Within r2SCAN, for the best-conducting or the mean polarisation, Y4NiCu3Si4 (P6_3/mmc) (remark: above a zero of ε1 at 0.51 eV that is too damped to count) is found to have a lowest plasmon energy ħω_p (highest-conductivity or averaged polarization) of 15.12 eV.
Zr(SCN)2S (C2/m) was studied in r2SCAN, of the electrons alone, at long wavelengths, where its double refraction equals 0.331 and its n equals 2.177.
Within r²SCAN, Rh2CoAl (Fm-3m) is found to have a largest atom-resolved magnetic moment of 2.20 Bohr magnetons, a spontaneous magnetization of 0.67 T, an absolute DOS spin polarization at EF of 87 % and an energy gain of the FM state over the most stable alternative spin configuration of 38 meV per magnetic atom.
Sc2MoC2N (P6_3/mmc) was studied in r²SCAN, where its atomic volume equals 11.2 Å3/atom.
ThOs2Si2 (I4/mmm) was studied in r²SCAN, where its density equals 12.75 g/cm^3, its energy relative to competing phases equals -141 meV/atom, its E_coh equals 7.13 eV atom⁻¹ and its total density of states (TDOS) at EF equals 0.49 per eV per atom.
Within r²SCAN, ordered K0.5Na0.5Te (P6_3/mmc) is found to have an ε_inf of 4.74.
Cr3Si-type Mo3Si was studied in r2SCAN, from the optical spectrum, where its intraband plasma frequency equals 5.86 eV.
Within PBEsol, PdTeS (Pca2_1) is found to have an atomic volume of 21.3 Å3/atom.
Within r²SCAN, RbAlF4 (P4/mbm) is found to have an ε_inf of 2.02, a wavenumber of the lowest optical phonon at the Γ point of 48 cm⁻¹ and a maximum phonon frequency ω_max at Γ (with NAC) of 778 cm⁻¹.
Within r²SCAN, V2FeBe3 (P6_3/mmc) is found to have a net spin moment of 0.00 μB per atom.
Within r²SCAN, NaAl(SO4)2 (C2/m) is found to have an elastic bulk modulus of 51 GPa, a shear modulus of 38 GPa and a Young's modulus of 91 GPa.
Within r²SCAN, LuZn3 (Pnma) is found to have a net spin moment of 0.00 μB per atom.
Within HSE06, FePS (P2_1/c) is found to have a calculated band gap of 0.99 eV. Experimentally, it has a band gap of 0.25 eV (arsenopyrite type, ceramic, thermal gap, from resistivity above 500 K, resistivity vs temperature).
NaWO2N (Pmc21) was studied in r2SCAN+rVV10, where its atomic volume equals 11.6 Å3/atom.
RbGa3 (I-4m2) was studied in G0W0 with spin-orbit coupling, where its calculated band gap equals 0.54 eV.
Within r2SCAN+rVV10, TeO2 (P4_12_12) is found to have a formation energy per atom of -1.10 eV atom⁻¹. In the lab, TeO2 (P41212) shows a formation enthalpy of -77.58 kcal/mol (291 K).
AcPtH2 (P-6m2) was studied in r²SCAN, where its density equals 10.69 g/cm^3, its energy relative to competing phases equals 238 meV/atom, its E_coh equals 4.05 eV atom⁻¹ and its total density of states (TDOS) at EF equals 0.12 per eV per atom.
Sc2ON (R-3m) was studied in PBEsol with the coupling to phonons, where its linear specific heat coefficient equals 3.37 mJ/(mol K²).
CuI (Fm-3m) was studied in r2SCAN+rVV10, where its net spin moment equals 0.00 μB per atom.
Within r²SCAN, PbPoO3 (P4_1) is found to have a density of 8.94 g/cm^3, an energy relative to competing phases of 47 meV/atom and an E_coh of 3.81 eV atom⁻¹.
Within r²SCAN, YMgIn (P-62m) is found to have an unscreened plasma frequency ωp from the r²SCAN functional of 1.69 eV, a phonon-limited resistivity at 77 K from the Ziman formula (r2SCAN) of 6.28 uOhm cm, a phonon-limited temperature coefficient of resistivity α (r2SCAN, 300 K) of 0.35 % per K, a τ_Drude (300 K, r2SCAN) of 48.1 fs, a r2SCAN electrical resistivity anisotropy ratio (max/min) of 2.82 and a r2SCAN electron-phonon resistivity at 300 K in the lowest-resistivity direction of 20.27 uOhm cm.
CoGaCrS4 (P3m1) was studied in HSE06, where its calculated direct gap Eg^dir equals 0.45 eV.
Within r2SCAN+rVV10, PbLa2S4 (P-4) is found to have a density of 6.03 g/cm^3, an energy relative to competing phases of 1 meV/atom and an E_coh of 5.41 eV atom⁻¹.
Within r²SCAN, AcNiSi3 (I4mm) is found to have a ρ(300 K) for 8 nm × 8 nm wire from r2SCAN of 22.4 uOhm cm.
Sc2Nb3 (I4/mmm) (wavelength: 633, thickness: 10) was studied in PBE, where its CIE 1976 a,b chroma equals 4, its solar absorptivity of a planar surface equals 36 %, its VLT of a 10 nm film equals 23 % and its width of the hyperbolic energy window equals 0.00 eV.
Within r²SCAN, VB2 (I4_1/amd) is found to have a formation energy per atom of -0.76 eV atom⁻¹. When VB2 (P6/mmm) is measured, the formation enthalpy is -212 kJ/mol (at 298 K, by solute-solvent drop calorimetry).
Within PBEsol, CaRhIn5 (P4/mmm) is found to have a phonon-limited resistivity along the most conductive direction at 300 K of 13.75 uOhm cm, a resistivity anisotropy ρ_max/ρ_min of 1.29, a phonon-limited electrical resistivity at 77 K from the Ziman formula of 2.96 uOhm cm, a phonon-limited (1/ρ)(dρ/dT) at T = 300 K of 0.35 % per K, a Drude scattering time τ at 300 K of 13.3 fs and a plasma frequency (PBEsol) of 4.99 eV.
Zn3BeS4 (Pmm2) was studied in HSE06, where its calculated band gap equals 3.88 eV.
LiSrH2Br (P4/nmm) was studied in PBEsol, where its net spin moment equals 0.00 μB per atom.
Within isotropic Eliashberg theory in PBEsol, MgTa3C4 (Pm-3m) is found to have a superconducting transition temperature from isotropic Eliashberg theory of 4.3 K.
ThCr2Si2-type LaPd2As2 was studied in r²SCAN, where its density equals 8.48 g/cm^3 and its total density of states (TDOS) at EF equals 0.296 per eV per atom.
Within r2SCAN with independent particles and HSE06's gap, where absorption reaches 1 per μm, SnSbSF3 (Pm) (remark: by direct transitions alone, 0.18 eV above the indirect gap) is found to have a photon energy at which the absorption coefficient reaches 1 μm⁻¹ of 3.23 eV.